Computed values

KV4(P4O13)(PO4)(P2O7) (P-1) | r2SCAN+U | volume: 12.3 Å³ per atom; vs expt.: volume 12.15 Å³/atom (diffraction)
magnesium arsenide (MgAs4) (P2_1/c) | DFT-r2SCAN | nearest neighbours (As–As): 2.42 Å | nearest neighbours (Mg–As): 2.73 Å